First-principles data

WS2 (space group P63/mmc)
functional: PBE+D3(BJ)
remark: without LO-TO splitting
highest zone-center phonon: 440 cm-1
experiment: highest zone-centre phonon = 438.3 cm⁻¹ (powder, 300 K, infrared reflectance)

CaGeCS (space group Pmm2, orthorhombic)
functional: PET-MAD-S 1.6 (machine-learned potential)
remark: without LO-TO splitting
highest zone-center phonon: 627 cm-1

Ta3Te4 (space group P63/m, hexagonal)
functional: MACE-MPA-0 (machine-learned potential)
remark: without LO-TO splitting
highest zone-center phonon: 177 cm-1

GaAlN2 (space group R-3m, rhombohedral), lattice parameters set to ScAlN2 values
functional: PET-MAD-S 1.6 (machine-learned potential)
remark: without LO-TO splitting
highest zone-center phonon: 680 cm-1

Hf4Cr3N7 (space group C2/m, monoclinic)
functional: SevenNet-l3i5 (machine-learned potential)
remark: without LO-TO splitting
highest zone-center phonon: 536 cm-1

alpha-quartz SiO2 (space group P3121, trigonal), (0001)-plane biaxial strain: -3%
functional: DFT (PBEsol)
remark: without LO-TO splitting
highest zone-center phonon: 1133 cm-1
experiment: unstrained SiO2 (P3221): highest zone-centre phonon = 1157 cm⁻¹ (1.5 K, infrared reflectivity fit)

Cd4Te3Se (space group P-43m, cubic), (111)-plane biaxial strain: -3%
functional: DFT-LDA
remark: without LO-TO splitting
highest zone-center phonon: 187 cm-1

Ag3NbS2Te2 (space group Cmm2)
functional: PET-OMat-S (machine-learned potential)
remark: without LO-TO splitting
highest zone-center phonon: 382 cm-1

Pb2SeTe (space group P4mm, tetragonal)
functional: DFT-LDA
remark: without LO-TO splitting
highest zone-center phonon: 100 cm-1

ScInAl2N4 (space group I-4, tetragonal)
functional: DFT (PBEsol)
remark: without LO-TO splitting
highest zone-center phonon: 670 cm-1

zinc-blende NbN (space group F-43m, cubic)
functional: DFT (PBEsol)
remark: without LO-TO splitting
highest zone-center phonon: 440 cm-1

MnFe2Ge (space group Fm-3m, cubic)
functional: SevenNet-0 (machine-learned potential)
remark: not the ground state; without LO-TO splitting
highest zone-center phonon: 210 cm-1

rock-salt VN (space group Fm-3m, cubic)
functional: DFT (PBEsol)
remark: without LO-TO splitting
highest zone-center phonon: 394 cm-1

Hf2TiSnO8 (space group P-42m, tetragonal)
functional: DFT (PBE)
remark: without LO-TO splitting
highest zone-center phonon: 709 cm-1

MnGe2 (space group I4/mcm, tetragonal)
functional: DFT (PBE)
remark: without LO-TO splitting
highest zone-center phonon: 306 cm-1

In3Al3As3Bi2Sb (space group Cm, monoclinic)
functional: MACE-MPA-0 (machine-learned potential)
remark: without LO-TO splitting
highest zone-center phonon: 270 cm-1